DFT results

LAK run on SnGeSi2O8 in Immm, #71, -2% uniaxial strain along [100] finished: V/N = 9.3 Å^3/atom
PET-MAD-S 1.6 (machine-learned potential) run on ZnCdO2 in P-4m2, #115 finished: V/N = 13.8 Å^3/atom
PBEsol run on Sn3PbSr2O9 in P4/mmm, #123, at 4.5 GPa finished: V/N = 13.1 Å^3/atom
LDA run on Zr4NbN5 in R-3m finished: V/N = 11.4 Å^3/atom
PBE+U run on Cu4FeAs2O10 in P-1 finished: V/N = 12.1 Å^3/atom
PET-MAD-S 1.6+D3(BJ) (machine-learned potential) run on Mo3WS5Se3 in Cm, #8, +0.75% biaxial strain in the (100) plane finished: V/N = 19.1 Å^3/atom
PBEsol run on AlGaAs2 in P3m1, #156 finished: V/N = 22.8 Å^3/atom
PBEsol run on NiAs-type rhodium monotelluride finished: V/N = 19.5 Å^3/atom; vs lab value: volume 19.51 Å³/atom (diffraction)
SevenNet-0 (machine-learned potential) run on Mg3P2 (magnesium phosphide) in Pn-3m, #224, -0.75% biaxial strain in the (111) plane finished: V/N = 21.9 Å^3/atom; vs lab value: unstrained Mg3P2 (Pn-3m): volume 20.75 Å³/atom (diffraction)
Tersoff (force field) run on Ge9Si in I-4m2, +2.4% biaxial strain in the (001) plane finished: V/N = 23.1 Å^3/atom
r2SCAN run on Nb4AsP3 in C2, #5, +2.4% biaxial strain in the (001) plane finished: V/N = 17.0 Å^3/atom
PBE run on ZnIr2B2 in I4/mmm, #139 finished: V/N = 11.4 Å^3/atom; vs lab value: volume 11.08 Å³/atom (diffraction)
SevenNet-0 (machine-learned potential) run on Nb2EuO6 in P4/mmm, #123, -1% uniaxial strain along [001] finished: V/N = 14.2 Å^3/atom
PBE run on SnO2 (stannic oxide) in P6222, #180 finished: V/N = 23.2 Å^3/atom; vs lab value: SnO2 (P42/mnm): volume 11.92 Å³/atom (diffraction)
RPBE run on Pb2SbBr in P3m1 finished: V/N = 42.0 Å^3/atom
LDA run on Si2GeC in Cm, +1% uniaxial strain along [010] finished: V/N = 14.6 Å^3/atom